YPb2 (Cmcm): theory against experiment

### Volume
| source | value | notes |
|---|---|---|
| PBE | 29.05 Å³/atom | calculated |
| PET-MAD-S 1.6 (machine-learned potential) | 28.7 Å³/atom | calculated |
| HSE06 | 28.34 Å³/atom | calculated |
| vdW-DF3-opt2 | 28.04 Å³/atom | calculated |
| MACE-MPA-0 (machine-learned potential) | 29.07 Å³/atom | calculated |
| HSEsol+SOC | 27.26 Å³/atom | calculated |
| BEEF-vdW | 29.55 Å³/atom | calculated |
| r2SCAN+SOC | 28.39 Å³/atom | calculated |
| PBEsol | 27.46 Å³/atom | calculated |
| r2SCAN | 28.52 Å³/atom | calculated |
| LDA | 26.17 Å³/atom | calculated |
| lab | 27.77 Å³/atom | diffraction |